Task: estimate the HSEsol result for CrPd2Ni3P3 (Amm2).
Answer: magnetization M 0.24 μ_B/atom

Task: estimate the SevenNet-0 (machine-learned potential) result for ordered In0.5Al0.5N (R3m) (biaxial ε_∥ = -1.5%, (10-10) plane).
Answer: strain energy per atom 5.826 meV atom⁻¹ and average in-plane normal stress (+ tensile, − compressive) -4.762 GPa

Q: What does rev-vdW-DF2 give for CdTi4SnC2 (P-6m2)?
A: The near-Fermi-level density of states (DOS, window half-width ≈ 0.2 eV) is 0.424 states/eV per atom.

Task: estimate the HSE06+BSE result for Li7TaO6 (R3) (biaxial ε_∥ = -2.4%, (0001) plane).
Answer: lowest direct exciton binding energy 1.914 eV, optical gap (lowest bright exciton) 4.361 eV and n at 589 nm including e–h interaction 2.001

Task: estimate the r2SCAN result for TiAlO3 (R-3) (biaxial ε_∥ = -0.5%, (0001) plane).
Answer: cell volume per atom 9.5 Å^3/atom

Task: estimate the LDA result for K2TlCl3 (Immm) ((100) in-plane biaxial strain of +1.5%, no out-of-plane cell relaxation).
Answer: min. optical phonon freq. at Γ (imag. as negative) 52.74 cm^-1

Q: What does MACE-MPA-0 (machine-learned potential) give for TaNbWMo (I4/mmm) (biaxial ε_∥ = -1.5%, (001) plane)?
A: The min. optical phonon freq. at Γ (imag. as negative) is 126.3 cm^-1.

Task: estimate the HSE06 result for Cs2Ac2SeS3 (Pm) (+1.6% uniaxial strain parallel to [100]).
Answer: calculated VBM–CBM gap 3.39 eV

Q: What does HSE06 give for ordered PbSi0.25Ge0.75 (R3m)?
A: The calculated VBM–CBM gap is 0.00 eV.

Q: What does WC give for LaVO4 (P4/nbm) (under 3 GPa)?
A: The cell volume per atom is 12.9 Å^3/atom.
Measurements on LaVO4 (P21/c) at ambient pressure find a volume of 13.90 Å³/atom (293 K, diffraction).

Q: What does BLYP give for AgCuSn2 (P4/mmm)?
A: The near-Fermi-level density of states (DOS, window half-width ≈ 0.2 eV) is 0.455 states/eV per atom and the average electron speed at the Fermi level is 7.945 10⁵ m/s.

Q: What does r2SCAN+D3(BJ) give for Sn3VS7Te (P3m1)?
A: The cell volume per atom is 22.9 Å^3/atom.

Q: What does r2SCAN+SOC give for L12 TiCo3 (Pm-3m) (remark: doubtful)?
A: The magnetization M is 0.70 μ_B/atom.

Q: What does LMBJ give for ScGaCO (R-3m)?
A: The effective mass of electrons is 0.71 m₀.

Q: What does MS-B86bl give for ilmenite-type ZnTiO3 (under uniaxial strain of +2.25% in the [0001] direction, other dimensions fixed)?
A: The strain energy per atom is 4.527 meV atom⁻¹ and the σ (uniaxial, tension positive) is 5.662 GPa.

Q: What does SevenNet-0 (machine-learned potential) give for BaRh2Mg3 (P6/mmm) (remark: doubtful: it relaxed to a cell whose proportions differ from the given one's by over 8%)?
A: The incompressibility is 63 GPa.

Q: What does SevenNet-0 (machine-learned potential) give for Ru2NiAl3 (P-3m1) (biaxial ε_∥ = +3%, (0001) plane) (remark: without LO-TO splitting)?
A: The highest-frequency Γ mode without LO–TO splitting is 289 cm^-1.

Q: What does r2SCAN give for BaSrNb2O6 (Fm-3m) (remark: doubtful: the cell and its end members may not have kept one structure)?
A: The mixing energy relative to BaNbO3 and SrNbO3 in the Pm-3m structure is 4.087 meV atom⁻¹.

Task: estimate the r2SCAN+rVV10 result for TaNi5 (Cmmm) ((001) in-plane biaxial strain of -2.25%, no out-of-plane cell relaxation).
Answer: near-Fermi-level density of states (DOS, window half-width ≈ 0.2 eV) 0.740 states/eV per atom, strain energy per atom 20.31 meV atom⁻¹ and average in-plane normal stress (+ tensile, − compressive) -13.52 GPa

Q: What does r2SCAN give for TaW5Nb2 (I4/mmm)?
A: The ρ is 16.13 g/cm^3, the mean nearest-neighbour (NN) spacing is 2.780 Å, the a-axis lattice constant is 6.421 Å, the cell length c is 6.420 Å and the mean bond length between the Nb site and its 8 nearest neighbours is 2.780 Å.

Task: estimate the r2SCAN result for ordered Zr0.5Ti0.5Si (Pmn2_1).
Answer: ΔH_f -0.88 eV/atom

Task: estimate the r2SCAN result for TaV2Ru (F-43m).
Answer: near-Fermi-level density of states (DOS, window half-width ≈ 0.2 eV) 0.628 states/eV per atom, average electron speed at the Fermi level 4.455 10⁵ m/s, Drude plasma energy ħω_p averaged over directions 5.449 eV and directionally averaged resistivity–mean free path product 9.311 10⁻¹⁶ Ω m²

Q: What does SevenNet-l3i5 (machine-learned potential) give for SrLaPt2Sb2 (P-3m1) (remark: without LO-TO splitting)?
A: The highest-frequency Γ mode without LO–TO splitting is 161 cm^-1.

Task: estimate the PET-OMat-S (machine-learned potential) result for D022 VPt3.
Answer: cell volume per atom 14.9 Å^3/atom
Measurements on it find a volume of 14.58 Å³/atom (diffraction).

Q: What does LDA give for Cd2InN (R-3m) (fixed Mg2InN cell)?
A: The calculated VBM–CBM gap is 0.00 eV.

Task: estimate the PBEsol result for Zn2SnGeO6 (R3).
Answer: cell volume per atom 10.6 Å^3/atom

Q: What does PBEsol give for NbMo4 (R-3m) (fixed VMo4 cell)?
A: The near-Fermi-level density of states (DOS, window half-width ≈ 0.2 eV) is 0.487 states/eV per atom.

Q: What does r2SCAN give for Ag3Au3O4 (R-3m)?
A: The ΔH_f is -0.04 eV/atom.

Q: What does r2SCAN give for Ti2Hf2CN3 (Imm2) (fixed Ti2Nb2CN3 cell)?
A: The near-Fermi-level density of states (DOS, window half-width ≈ 0.2 eV) is 0.301 states/eV per atom.

Task: estimate the r2SCAN result for Co2CuSi2 (P4/mbm).
Answer: a-axis lattice constant 6.551 Å, cell length c 2.568 Å, ρ 7.160 g/cm^3 and mean nearest-neighbour (NN) spacing 2.336 Å

Task: estimate the r2SCAN result for PbMnF6 (R-3).
Answer: cell volume per atom 14.5 Å^3/atom

Task: estimate the optB88-vdW result for Sr4N2HBr (R-3m).
Answer: calculated VBM–CBM gap 2.01 eV